Calculated properties

We ran optB86b-vdW on alpha-tin(II) sulfide (Pnma, no. 62) (under 3 GPa pressure) and found that its theoretical electronic band gap is 0.47 eV. Measurements on SnS (orthorhombic, Pnma) at ambient pressure find a band gap of 1.07 eV (ceramic).

We ran LDA on MnFe3Ni2Ge2 (Fmmm) and found that its theoretical electronic band gap is 0.00 eV.